Ni₃PtFe₄ in C2/m, no. 12, (001) in-plane biaxial strain of +1% by GGA-PBE -> d_max from Fe to its first coordination shell 2.654 Å, εzz (z normal to the (001) plane) -1.064 %
InSc₂N₃ in P-3m1, no. 164 by GGA-PBEsol -> cell length a 3.222 Å, lattice parameter c 7.779 Å, volumetric mass density 5.860 g/cm3, mean nearest-neighbour (NN) spacing 2.250 Å
ordered SnS₀.₅Se₁.₅ in P-3m1, no. 164, under uniaxial strain of -2% in the [1-100] direction by PBE+D3(BJ) -> effective mass of electrons 0.29 m_e
ordered In₀.₅Al₀.₅N in P3m1, no. 156, (0001) in-plane biaxial strain of +2% by GW (G₀W₀@PBE) -> calculated electronic band gap 1.72 eV [lab value: In0.5Al0.5N (alloy, wurtzite, P63mc): optical gap = 2.56 eV (film, sputtered on sapphire, degenerate n-type 10^20-10^21 cm-3, Burstein-Moss shifted)]
Hf3Ni in P63/mmc, at 5 GPa by GGA-PBEsol -> cell volume per atom 17.7 Å³ per atom
ordered InAl₀.₅Ga₀.₅O₃ in R3, no. 146 by GGA-PBE -> elastic-constant Debye temperature TD 526.6 K
orthorhombic lanthanum vanadite by CHGNet 0.3.0 (machine-learned potential) -> cell volume per atom 12.7 Å³ per atom [lab value: volume = 12.08 Å³/atom (diffraction)]
SSi₃O₈ in C2, no. 5 by GGA-PBE (remark: doubtful) -> hole effective mass mh* harmonically averaged over directions 5.065 m_e